First-principles data

Calculations on Ba2TiO4 (P21/c) with LAK yield a volume of 18.3 Å³/atom. Experiment gives it a volume of 17.65 Å³/atom (diffraction).

With HISS, we obtain for GaLiSe2 (Pna21, No. 33) (r2SCAN-optimized structure) a computed band gap of 3.62 eV. Experimentally, it has a band gap of 3.34 eV (single crystal, 298 K).

Calculations on honeycomb IrLi2O3 with DFT-LDA yield a spin moment of Ir of 0.24 μB. Experimentally, it has an ordered moment of 0.4 μB (for Ir, 5.9 K, neutron powder diffraction).

Calculations on EuGa2Se4 (Fddd, No. 70) with DFT (PBE) yield a formation energy of -1.03 eV/atom.